First-principles data

| Compound | Space group | Case | Theory | Remark | Result | experiment |
|---|---|---|---|---|---|---|
| ordered PtGe0.5Si0.5 | P4mm, No. 99 | - | DFT-PBEsol | - | cell volume per atom 15.1 Å3/atom | - |
| α-AgF2 | Pbca, No. 61 | nanosheet, 2 monolayers | PBE+D3(BJ) | - | average nearest-neighbor distance 2.082 Å; z_max − z_min of the atomic positions 4.505 Å; average layer spacing d_avg 3.055 Å | - |
| ordered Mg0.5Zn0.5O | P4/mmm, No. 123 | - | HSE06@PBE | - | computed bandgap 3.26 eV | Mg0.5Zn0.5O (alloy): band gap = 4.5 eV (film, metastable solid solution) |
| Ca3Ag3As2P | P-62m | - | SevenNet-0 (machine-learned potential) | - | K_0 57 GPa | - |
| B2 CsCl | - | (110) surface plane, film thickness 11.2 Å | DFT (LDA) | - | computed direct gap E_g,dir 4.556 eV | bulk CsCl (Pm-3m): band gap = 8.2 eV |
| α-MgH2 | P42/mnm, No. 136 | (001) surface plane, film thickness 9.0 Å | r2SCAN+D4 | doubtful: it includes the strain energy of another functional's geometry | surface energy per unit area 0.83 J m-2 | - |
| AuTl2 | I4/mcm, No. 140 | - | DFT-PBEsol | - | near-Fermi-level density of states (DOS, window half-width ≈ 0.4 eV) 0.413 states/eV per atom | - |
| ordered Hf0.5Ti0.5O2 | P21/m, No. 11 | - | MACE-MPA-0 (machine-learned potential) | - | formation energy -3.40 eV per atom | HfTiO4 (orthorhombic alpha-PbO2 type, disordered, Pbcn): formation enthalpy = -2034 kJ/mol (powder, 298 K, oxide-melt solution calorimetry with tabulated oxide enthalpies) |
| SnGeCSi5 | P1, No. 1 | - | DFT (LDA) | - | near-Fermi-level density of states (DOS, window half-width ≈ 0.4 eV) 0.144 states/eV per atom | - |
| FeSe | P4/nmm, No. 129 | nanosheet, layer number N = 1 | PET-OMat-S (machine-learned potential) | doubtful: it includes the strain energy of another functional's geometry | formation energy -0.28 eV per atom | - |
| In | P63/mmc | (10-10) surface, 11.4 Å film | DFT-r2SCAN | - | near-Fermi-level density of states (DOS, window half-width ≈ 0.2 eV) 0.462 states/eV per atom | - |
| Pd3In | Pm-3m, No. 221 | (111) surface plane, film thickness 6.8 Å | DFT (LDA) | - | near-Fermi-level density of states (DOS, window half-width ≈ 0.2 eV) 0.816 states/eV per atom | - |
| SnPbGe2Se2S2 | P1, No. 1 | - | DFT-r2SCAN | doubtful: it includes the strain energy of another functional's geometry | ΔH_mix relative to SnGe3Se2S2 (Pm) and SnPb3Se2S2 (Pm) 4.432 meV per atom | - |
| ordered Mg0.25Zn0.75O | Pm-3m, No. 221 | neutral Zn antisite on the Mg site, 32-atom simulation cell, with respect to the elemental phases | revTPSS | doubtful: it includes the strain energy of another functional's geometry | defect formation enthalpy ΔH_f 2.96 eV | - |
| LuAl3 | P63/mmc | (0001) surface, 6.9 Å film | DFT (LDA) | - | work function φ 3.98 eV | - |
| CuSnO2 | P4/nmm | (100) surface, 7.6 Å film | DFT-PBEsol | - | near-Fermi-level density of states (DOS, window half-width ≈ 0.2 eV) 0.379 states/eV per atom | - |
| Cu2ZnSnSe2S2 | P1, No. 1 | - | rev-vdW-DF2 | - | ΔH_mix relative to Cu2ZnSnS4 (I-4) and Cu2ZnSnSe4 (I-4) 2.391 meV per atom | - |
| HfTaS2Te2 | P2/m, No. 10 | nanosheet, layer number N = 1 | r2SCAN+D3(BJ) | - | near-Fermi-level density of states (DOS, window half-width ≈ 0.2 eV) 0.503 states/eV per atom | - |
| Cd5S3SeTe | R3m | (11-20) surface, 8.5 Å film | PBE+D3(BJ) | - | ionization energy 5.62 eV | - |
| Li3GaAl2O6 | C2/m, No. 12 | - | DFT-PBEsol | - | a 9.656 Å; lattice parameter b 2.839 Å; c 8.122 Å | - |
| CoPt3Ni2 | P4/mmm | (110) surface, 3.8 Å film | DFT (LDA) | doubtful: it includes the strain energy of another functional's geometry | surface energy per unit area 2.90 J m-2 | - |
| ordered Mg0.5Zn0.5SnO3 | R3, No. 146 | - | DFT-PBE | - | computed bandgap 1.65 eV | - |
| TiB | Pnma, No. 62 | - | DFT-PBE | - | a 6.112 Å; lattice parameter b 3.053 Å; c 4.568 Å | a = 6.14, b = 3.06, c = 4.57 Å (polycrystal, Debye-Scherrer X-ray powder diffraction, on the paper's own axes) |
| CuSe | Pmmn | sheet, 3 layers | PBE+D3(BJ) | - | average nearest-neighbor distance 2.411 Å; z_max − z_min of the atomic positions 16.44 Å; average layer spacing d_avg 6.357 Å | - |
| Ru | Fm-3m, No. 225 | - | DFT-PBEsol | - | a 3.771 Å; density 12.52 g cm⁻³; average nearest-neighbor distance 2.666 Å; minimum nearest-neighbour distance 2.666 Å | Ru (hexagonal close packed, P63/mmc): density = 12.2 g/cm³ |
| SiO2 | - | film, in (10-10) orientation,, approx. thickness 7 Å, Se instead of the outermost O | HSE06@PBE | - | electron affinity 4.28 eV | - |
| AlN | - | (110) film, about 9 Å thick, with Ga for the outermost Al | DFT-r2SCAN | - | ionization energy 4.75 eV | - |
| TiGaO3 | R3c, No. 161 | - | DFT (LDA) | - | total magnetic moment per atom 0.19 μ_B/atom | - |
| delafossite PdCoO2 | R-3m | (11-20) surface, 5.7 Å film | DFT-PBE | - | work function φ 4.82 eV | PdCoO2 (R-3m): work function = 7.8 eV (single crystal, (0001) face, scanning tunnelling microscopy) |
| cubic Li3Sb | - | (110) surface plane, film thickness 18.5 Å | DFT-PBE | - | average nearest-neighbor distance 2.762 Å; slab thickness d between the centres of the outermost atoms 16.48 Å; minimum nearest-neighbour distance 2.677 Å | - |
| willemite-II Si3N4 | I-43d, No. 220 | neutral Si-site vacancy, 28-atom supercell | DFT-PBE | - | computed widest band gap in the vicinity of the Fermi level 3.379 eV; computed E_LUMO − E_HOMO 0.000 eV | undoped Si3N4 (amorphous): band gap = 5.0 eV (approximate value) |
| MgSiP2 | R-3m, No. 166 | - | DFT-PBE | - | cell volume per atom 16.7 Å3/atom | MgSiP2 (I-42d): volume = 20.65 Å³/atom (diffraction) |